Computed values

| Compound | Space group | Case | observed | Theory | Computed direct band gap [eV] |
|---|---|---|---|---|---|
| rhombohedral cesium germanium trichloride | R3m | on the r2SCAN+rVV10 structure | - | DD-RSH-CAM with spin-orbit coupling | 3.18 |
| Sr2SnS3F2 | Pnma | on the r2SCAN structure | - | CAM-B3LYP | 6.03 |
| orthorhombic Ba3GeS5 | Pnma | - | band gap = 3.0 eV (orthorhombic, single crystal) | r2SCAN | 2.62 |
| tetragonal palladium(II) selenide | P42/mbc | - | - | SCAN | 0.50 |
| Fe2SiO4 | Pnma | - | - | LAK | 0.68 |
| hexagonal bismuth tellurochloride | P63mc | on the r2SCAN+rVV10 structure | band gap = 0.77 eV (an absorption edge that doping may raise slightly, at 5 K, by infrared transmission, on thin flakes) | DD-r2SCANH with spin-orbit coupling | 1.03 |
| beta-strontium cyanamide | - | - | - | OFR2 | 4.08 |
| chalcopyrite silver aluminium selenide | - | - | band gap = 2.55 eV | HSE06 | 2.29 |
| orthorhombic potassium trihydrogen selenite | Pbcn | on the r2SCAN+rVV10 structure | optical gap = 4.9 eV (single crystal, 298 K, approximate value, optical absorption edge) | DD-RSH-CAM with spin-orbit coupling | 8.28 |
| Pb7O4(BO3)Br3 | C2/c | - | - | vdW-DF3-opt2 | 1.80 |
| orthorhombic strontium hydroxide | Pnma | - | - | PBE+D3 | 4.40 |
| tetragonal Li2TiGeO5 | P4/nmm | - | - | HSEsol | 5.95 |